Simulation summary

formula  symmetry  case  method  atomic volume [Å³ per atom]  experimental value
B2SeS2  I-42d  no spin  r2SCAN+rVV10  19.7  -
Mn2CoAl  P42/mnm  -  r2SCAN  13.0  -
AuInMoS4  P21  -  r2SCAN+rVV10  22.5  -
HgAlSiSb3  Pm  -  r2SCAN+rVV10  27.8  -
dititanium trioxide (Ti2O3)  Im-3m  -  r2SCAN  11.0  Ti2O3 (R-3c): volume = 10.44 Å³/atom (diffraction)
La2Tc3O9  P-3c1  -  r2SCANh  12.8  -
Ge2Se5  I41cd  -  r2SCAN+rVV10  27.5  -
PdTiF6  Fm-3m  -  r2SCAN  16.3  -
InAsO4  P2/c  no spin  r2SCAN+rVV10  10.7  -
SrCaMoTe4  Pbam  -  r2SCAN  32.5  -
Pd2Au2MoTe5  P4/mmm  -  r2SCAN+rVV10  22.8  -
Zn3Be2O5  Pna21  -  r2SCAN  9.5  -
FeSn2Ge  P42/mnm  -  r2SCAN  21.0  -
LiMnGa2O4(OH)6  P31m  -  r2SCAN  10.8  -
Sr3Au2O4  Pnnm  -  r2SCAN  18.5  -
NbOF  R-3m  -  r2SCAN  12.9  -
CoIrBe2  Fm-3m  -  r2SCAN  10.0  -
CuSnO3  P63/mmc  -  r2SCAN+U  11.3  -
La3Ru7  Pnma  -  r2SCAN  18.9  -
2H α-indium sesquiselenide  -  -  r2SCAN+rVV10  27.5  In2Se3 (R-3m): volume = 27.85 Å³/atom (diffraction)
Y3NiHfN5  R3m  -  r2SCAN  15.7  -
ZnAl2SiN4  I-4  -  r2SCAN  10.3  -
BiNbSb2Te6  P1  -  r2SCAN+rVV10  31.9  -
Bi2Pt3S6  P-3m1  -  r2SCAN+rVV10  21.8  -